According to PBEsol, rock-salt TaC (Fm-3m) (+1.6% biaxial strain in the (001) plane) has a volume of 11.2 Å³/atom. Experimentally, unstrained TaC (Fm-3m) has a volume of 11.04 Å³/atom (diffraction).
At the MACE-MPA-0 (machine-learned potential) level, B2 TiAl shows a volume of 16.4 Å³/atom.
According to SCAN, tetragonal tin silicide (SnSi₅) (I4̄m2, #119) has a volume of 22.2 Å³/atom.
At the PBEsol level, rock-salt ZnS (Fm-3m) shows a volume of 15.8 Å³/atom. In the lab, ZnS (P63mc) shows a volume of 19.81 Å³/atom (diffraction).
According to PBEsol, NaCl-type ScP has a volume of 18.1 Å³/atom. In experiments on it, the volume is 18.74 Å³/atom (diffraction).
According to PBEsol, trigonal AuGaPAs (P3m1, #156) has a volume of 21.5 Å³/atom.
At the PBEsol level, BaCd2Sb2 (P-3m1) shows a volume of 31.5 Å³/atom.
At the MS2 level, CsCl-type MgPd (Pm-3m) (-1% biaxial strain in the (001) plane) shows a volume of 15.8 Å³/atom. Experiment gives unstrained MgPd (Pm-3m) a volume of 15.78 Å³/atom (diffraction).
At the rev-vdW-DF2 level, TiSiC2 (R3m) shows a volume of 11.8 Å³/atom.
At the PBEsol level, tetragonal calcium silicide (CaSi₂) (I4/mmm, #139) shows a volume of 22.2 Å³/atom. Experimentally, CaSi2 (P-3m1) has a volume of 22.25 Å³/atom (diffraction).
According to MACE-MPA-0+D3(BJ) (machine-learned potential), wurtzite AlN (pressure: 4.5 GPa) has a volume of 10.2 Å³/atom. Experiment gives AlN (P63mc) at ambient pressure a volume of 10.43 Å³/atom (diffraction).
At the LDA level, orthorhombic zirconium nickel silicide (ZrNi₂Si₂) (Fmmm, #69) shows a volume of 13.1 Å³/atom. In the lab, ZrNi2Si2 (I4/mmm) shows a volume of 13.61 Å³/atom (diffraction).
According to r²SCAN, delta-TiN (+0.8% [111] uniaxial strain) has a volume of 9.5 Å³/atom. In the lab, unstrained TiN (Fm-3m) shows a volume of 9.51 Å³/atom (diffraction).
At the PBEsol level, trigonal calcium zinc antimonide (CaZn₂Sb₂) (P3̄m1, #164) (pressure: 1.5 GPa) shows a volume of 24.0 Å³/atom. Measurements on CaZn2Sb2 (P-3m1) at ambient pressure find a volume of 25.50 Å³/atom (diffraction).
At the LDA level, trigonal mercury zinc sulfide (HgZn₂S₃) (P3m1, #156) shows a volume of 20.4 Å³/atom.
According to r²SCAN, rhombohedral TeSe₃ (R3̄c, #167) has a volume of 25.1 Å³/atom.
According to PET-OMat-S (machine-learned potential), tetragonal AlB₂N₃ (I4̄m2, #119) (-0.5% equibiaxial strain in (100)) has a volume of 7.3 Å³/atom.
According to PBE+D3, rock-salt CaSe (Fm-3m) (+2.4% biaxial strain in the (001) plane) has a volume of 26.9 Å³/atom.
At the PBEsol level, Au (Fm-3m) shows a volume of 17.0 Å³/atom. Measurements on it find a volume of 16.96 Å³/atom (diffraction).
According to PET-OMAD-S (machine-learned potential), orthorhombic HfNbAl₆ intermetallic (Cmmm, #65) has a volume of 16.3 Å³/atom.
According to PBEsol+D3(BJ), hexagonal Na₃P (-1% equibiaxial strain in (0001)) has a volume of 21.2 Å³/atom. In experiments on unstrained Na3P (P63/mmc), the volume is 23.32 Å³/atom (165 K, diffraction).
According to r²SCAN, rock-salt LiBr has a volume of 20.3 Å³/atom. In the lab, it shows a volume of 20.81 Å³/atom (diffraction).
According to PBEsol, Föppl-structure LiO (pressure: 4.5 GPa) has a volume of 7.6 Å³/atom. In the lab, LiO (P63/mmc) at ambient pressure shows a volume of 8.37 Å³/atom (diffraction).
According to PET-MAD-S 1.6 (machine-learned potential), antifluorite Li₂Te (Fm3̄m, #225) has a volume of 22.8 Å³/atom. In the lab, it shows a volume of 22.93 Å³/atom (diffraction).